DFT results

B20 RuGe, Cl replacing Ge (Cl<sub>Ge</sub>), site fraction 1/16 by LDA (remark: doubtful) → net spin moment of the cell 0.357 μB, largest spin moment on one atom 0.045 μB
In6Ga2Bi (C2/m), (010) surface, 9.4 Å film by PBEsol → mean distance to the nearest neighbour 3.075 Å, distance between the film's outermost nuclei 7.264 Å, shortest distance between two atoms 2.957 Å
PtNi<sub>3</sub>GeSi<sub>3</sub> (No. 146), Pd replacing Pt (Pd<sub>Pt</sub>), site fraction 1/4 by LDA → density of states within about 0.4 eV of the Fermi level 0.403 states/eV per atom
ordered Sr<sub>3</sub>As<sub>0.5</sub>P<sub>0.5</sub>Sb (No. 25) by HSE06 → volume 35 Å³ per atom
Sc4Pt3Ga (R-3m) by PET-OMat-S (machine-learned potential) → lowest optical phonon at the zone centre (negative if imaginary) 26.46 cm⁻¹
NaAg<sub>2</sub>Cl<sub>3</sub> (No. 139) by LDA (VWN) → theoretical widest gap near the Fermi level 1.073 eV, theoretical gap between filled and empty levels 1.073 eV
B2 ScZn, (110) slab, slab thickness = 9.3 Å by PBEsol → surface energy 1.5 J/m²
KLaZrSnO6 (I-4) by PBEsol → formation energy -2.7 eV per atom
SnSSe (No. 12), 2D sheet, 1 layer thick by r²SCAN+D3(BJ)-ATM → theoretical smallest direct gap 1.345 eV
indium monobismuthide (No. 129), (101) slab, slab thickness = 13.8 Å by HSE06 → work function 4.0 eV
Fe<sub>5</sub>Ag<sub>4</sub>Ni (No. 47) by PBEsol → volume 14 Å³ per atom
B20 PdAl, Ru replacing Pd (Ru<sub>Pd</sub>), site fraction 1/16 by WC (remark: doubtful: it includes the strain energy of another functional's geometry) → substitution energy 1.1 eV
ScCr2Pd9 (P4/mmm), neutral Pd-on-Sc antisite, 48-atom cell by PBEsol (remark: not the ground state; doubtful) → net spin moment of the cell 21.14 μB
SrZn4Si3 (P4/mmm), neutral Zn vacancy, 32-atom cell, from the pure elements by r2SCAN → formation energy 0.7 eV
Ti3Nb2C2N3 (I4/mmm), O substituting for N (next to 2 Nb and 4 Ti), 1 in 15 by PBEsol → density of states within about 0.4 eV of the Fermi level 0.385 states/eV per atom
GaAl<sub>2</sub>N<sub>3</sub> (No. 119), neutral Ga-on-N antisite (Ga<sub>N</sub>) (next to 2 Al and 2 Ga), 54-atom supercell by HLE16 → theoretical widest gap near the Fermi level 1.393 eV, theoretical gap between filled and empty levels 0.000 eV [experiment: GaAl2N3 (alloy, P63mc): band gap = 4.87 eV (film, optical transmittance and reflectance)]